Calculated properties

Q: What does SevenNet-0 (machine-learned potential) give for tetragonal TiNi₄Al₅ (P4/mmm)?
A: The volume per atom is 12.9 Å³ per atom.

Q: What does PBEsol give for rhombohedral Ge₃Si₆C (R3m)?
A: The volume per atom is 18.8 Å³ per atom.

Task: estimate the PBEsol result for KF2H (R-3m).
Answer: volume per atom 17.0 Å³ per atom
As measured, KF2H (I4/mcm) has a volume of 13.68 Å³/atom (diffraction).

Task: estimate the PET-MAD-S 1.6 (machine-learned potential) result for wurtzite MgSe (P63mc) (-2.25% uniaxial strain along [1-100]).
Answer: volume per atom 26.2 Å³ per atom

Q: What does PBEsol give for V4CrCo3 (P4/mmm)?
A: The volume per atom is 11.7 Å³ per atom.

Q: What does r2SCAN give for ZrCuSi (P63/mmc)?
A: The volume per atom is 15.8 Å³ per atom.

Q: What does PBEsol give for SrZn5P4 (P-3m1)?
A: The volume per atom is 18.0 Å³ per atom.

Task: estimate the GFN1-xTB (tight binding) result for delta′-Ti₂N (+2.4% uniaxial strain along [001]).
Answer: volume per atom 12.3 Å³ per atom
Experiment gives unstrained Ti2N (I41/amd) a volume of 12.58 Å³/atom (diffraction).